{"formula": "SrRuIrSe₆", "sg": "P312", "xc": "r²SCAN", "cell volume per atom [Å³/atom]": 23.4}
{"formula": "ZrNiCuAl", "sg": "F4̄3m", "xc": "MACE-MPA-0 (machine-learned potential)", "cell volume per atom [Å³/atom]": 14.8}
{"formula": "Sc₂TiAl", "sg": "Fm3̄m", "xc": "HSE06", "remark": "doubtful", "cell volume per atom [Å³/atom]": 20.6}
{"formula": "LaAgOS", "sg": "Cmme", "xc": "vdW-DF2", "cell volume per atom [Å³/atom]": 21.4, "lab value": "LaAgOS (P4/nmm): volume 18.53 Å³/atom (diffraction)"}